MnPtSb in F-43m
functional: PBE
mean atomic volume: 20.2 Å³/atom
experiment: volume 19.86 Å³/atom (diffraction)

4H-SnSe2 in P63mc, 2D sheet, 1 monolayer
functional: PBE+D3(BJ)
valence band maximum below the vacuum level: 5.96 eV

Se in P3121, neutral vacancy (VSe), 27 atoms/cell
functional: r2SCAN+D4
remark: doubtful: the moment doesn't fit the electron count, so bands are partly filled on this k-mesh
calculated widest band gap in the vicinity of the Fermi level: 0.207 eV
calculated energy separation between the highest filled and lowest empty states: 0.000 eV
experiment: undoped Se (P3121): band gap 1.74 eV

WMo in Imma, (001) surface, 17.8 Å film
functional: PBEsol
surface energy: 3.33 J/m²